First-principles data

Hg2TeSe (P-4m2) / r2SCAN+rVV10 / mass per unit volume 7.93 g cm⁻³ / ΔE vs. competing phases 24 meV per atom / cohesive energy E_c 1.86 eV per atom / density of states at the Fermi energy 0.007 per eV per atom
terbium gold germanide (Tb2AuGe6) (Amm2, No. 38) / DFT-PBEsol / cell volume per atom 20.0 Å3/atom
lutetium palladium silicide (LuPd2Si) (Pnma, No. 62) / DFT-r2SCAN / magnetic moment per atom 0.00 μ_B/atom
Ba2FeSbO6 (Cmmm, No. 65) / r2SCAN+U / mass per unit volume 6.78 g cm⁻³ / ΔE vs. competing phases 24 meV per atom
Tm3In (Pm-3m) / DFT-r2SCAN (remark: 4f moments left out) / magnetic moment per atom 0.36 μ_B/atom
chromium titanium chloride (CrTiCl4) (C2/c, No. 15) / r2SCAN+U+rVV10 / formation enthalpy -1.60 eV per atom
HgTh2N2S2 (C2/m, No. 12) / r2SCAN+rVV10 / rigidity modulus 42 GPa
cesium gold chloride (CsAuCl2) (R-3m, No. 166) / r2SCAN+rVV10 / magnetic moment per atom 0.00 μ_B/atom
Cr3C (Pnma) / DFT-PBE / formation enthalpy -0.08 eV per atom
barium lanthanum iron oxide (BaLaFeO4) (I4mm, No. 107) / DFT-HSE06 / largest atom-resolved magnetic moment 3.89 Bohr magnetons / saturation magnetic polarisation J_s 0.00 T
Co2B (I4/mcm) / DFT-r2SCAN / largest atom-resolved magnetic moment 1.43 Bohr magnetons / modulus of the electron spin polarization P(E_F) 47 % [experiment: ordered moment = 0.81 μB (single crystal, for Co, magnetometry)]
GdB6 (Pm-3m) / DFT-PBE / formation enthalpy -0.46 eV per atom
thallium zirconium sulfide (Tl2ZrS3) (P2_1/m, No. 11) / DFT-HSE06 / computed E_g^dir 1.42 eV
cesium hafnium fluoride (Cs2HfF6) (P-62m, No. 189) / HSEsol / computed E_g^dir 8.69 eV / mass per unit volume 6.25 g cm⁻³ / ΔE vs. competing phases 105 meV per atom
CuIrS3 (Pmma) / DFT-r2SCAN / incompressibility 119 GPa
Ni-Fe-Al compound Ni2FeAl (I4/mmm, No. 139) / DFT-r2SCAN / rigidity modulus 44 GPa / tensile modulus 121 GPa